Within PET-OMat-S (machine-learned potential), Ga2In2PSb3 (space group P-4m2, #115) is found to have a bulk modulus of 45 GPa. Within LDA, GaIn2Zn2Ge (space group P1, #1) is found to have a density of states within about 0.4 eV of the Fermi level of 0.355 states/eV per atom. Within LDA, CuRbCs2F6 (space group Fm-3m, #225) is found to have a net moment of 0.20 μB per atom. Within SOGGA, K2NaUF6 (space group Fm-3m) is found to have a largest spin moment on one atom of 2.658 μB. COTe (space group R3m, #160) (1 GPa) was studied in rVV10, where its hole mass (harmonic mean over directions) equals 1.223 m_e. Within optB86b-vdW, PtLaGeSi (space group Cmcm, #63) is found to have a density of states within about 0.2 eV of the Fermi level of 0.348 states/eV per atom. Within LDA, Ir2FeMo (space group P4/mmm, #123) is found to have an energy of formation of -0.25 eV per atom. Cs2SeI6 (space group Fm-3m, #225) was studied in r2SCAN (remark: doubtful), where its hole mass (harmonic mean over directions) equals 0.868 m_e. ZnMn5 (space group Cmmm, #65) was studied in LDA (remark: doubtful: it includes the strain energy of another functional's geometry), where its energy of formation equals 0.06 eV per atom. CdN3 (space group P21/c) was studied in r²SCAN+D3(BJ), where its mean distance from the Cd site to its first shell of neighbours equals 2.357 Å. Within SevenNet-0 (machine-learned potential), Pb2TiLiO6 (space group R3, #146) ([1-100] axis strained uniaxially by +3%) is found to have a volume of 13.1 Å³ per atom. InCo6Sb (space group P4/mmm, #123) was studied in HSE06, where its density of states within about 0.2 eV of the Fermi level equals 0.208 states/eV per atom, its spin polarisation near the Fermi level equals 26.34 % and its largest spin moment on one atom equals 1.752 μB. CrInO4 (space group P-3m1) (on the lattice of MoInO4) was studied in r2SCAN (remark: doubtful), where its mean electron mass equals 3.25 electron masses. CaBaGeS4 (space group P2_1/m, #11) ([100] axis strained uniaxially by -3%) was studied in r2SCAN, where its longest distance from Ca to its first shell of neighbours equals 2.950 Å and its mean transverse strain equals 0.790 %. BaZnO2 (space group P3121) (+2% uniaxial strain along [0001], other dimensions held) was studied in PBEsol, where its theoretical smallest direct gap equals 2.333 eV. Within HSE06, Cd2Pb3S5 (space group R3m, #160) is found to have a theoretical band gap of 1.70 eV. GaYO3 (space group P4mm, #99) was studied in rev-vdW-DF2, where its volume equals 12.5 Å³ per atom. Pd7Fe2 (space group Fmmm, #69) (FM ordering) was studied in PBEsol, where its lattice constant a equals 3.853 Å, its lattice constant b equals 11.29 Å, its lattice constant c equals 11.60 Å, its density equals 11.28 g/cm³ and its mean distance to the nearest neighbour equals 2.643 Å. C2Cl3N (space group P2_1/c, #14) (1.5 GPa) was studied in HSE06+BSE, where its binding energy of the lowest direct exciton equals 2.161 eV, its energy of the lowest bright exciton equals 4.745 eV and its refractive index at 589 nm with excitons equals 1.829. Al3AuRh2Hf3 (space group P-62m, #189) was studied in MS-B86bl, where its density of states within about 0.2 eV of the Fermi level equals 0.310 states/eV per atom. Within HSE06, A15 Nb3Si (space group Pm-3n, #223) ((001)-plane biaxial strain: -2.25%) is found to have a theoretical band gap of 0.00 eV. When unstrained Nb3Si (Pm-3n) is measured, the band gap is 0 eV (a metal, no gap). Within PBEsol, Zr7C3N4 (space group R-3m, #166) is found to have a density of states within about 0.4 eV of the Fermi level of 0.268 states/eV per atom. Within r2SCAN, In6AuNiCoPd (space group Pm, #6) is found to have a shortest distance from In to its first shell of neighbours of 2.677 Å and a longest distance from In to its first shell of neighbours of 3.474 Å. Within LDA, Pt5Zn (space group P4/mmm) is found to have a density of states within about 0.2 eV of the Fermi level of 1.241 states/eV per atom.